First-principles data

Crystal  Symmetry  Case  Theory  V/N [Å³/atom]  measured
wurtzite CdSe  P63mc  at 4 GPa  rSCAN  26.9  CdSe (P63mc) at ambient pressure: volume 28.05 Å³/atom (diffraction)
antiperovskite Sc3BIn  -  -  LDA  19.2  volume 18.96 Å³/atom (diffraction)
Cu3Au-type PtCu3  -  pressure: 3 GPa  GGA-PBEsol  12.2  -
2H-SnS2  P-3m1  -  optB86b-vdW  23.0  -
B2 ScRu  -  -  rev-vdW-DF2  16.3  volume 16.43 Å³/atom (diffraction)
LaAlGe  I41md  at 1 GPa  PET-OMat-S (machine-learned potential)  23.3  LaAlGe (I41md) at ambient pressure: volume 23.23 Å³/atom (diffraction)
tetragonal YC2  I4/mmm  -  GGA-PBE  13.9  volume 13.95 Å³/atom (diffraction)
MgO  -  -2.4% (111) biaxial strain  SevenNet-0+D3(BJ) (machine-learned potential)  9.0  unstrained MgO (Fm-3m): volume 9.33 Å³/atom (298 K, diffraction)
γ-TiAl  P4/mmm  pressure: 20 GPa  LDA  13.4  -
TiAgAl2  P-6m2  -  GGA-PBEsol  16.1  -
ordered Mg0.5Hg0.5S  P-4m2  -1% (001) biaxial strain  GGA-PBEsol  23.8  -
SrC2-I  -  ε_[110] = +2%, uniaxial  r²SCAN  19.4  unstrained SrC2 (I4/mmm): volume 19.09 Å³/atom (diffraction)
Pt2Si  I4/mmm  at 8 GPa  PET-OMat-S (machine-learned potential)  15.2  Pt2Si (I4/mmm) at ambient pressure: volume 15.49 Å³/atom (diffraction)
rocksalt KBr  Fm-3m  -  GGA-PBE  37.7  volume 35.69 Å³/atom (diffraction)
Ti2CN  P-6m2  -  vdW-DF2  12.4  -
ordered HgTe0.5S0.5  P-4m2  -  Stillinger-Weber (force field)  29.1  -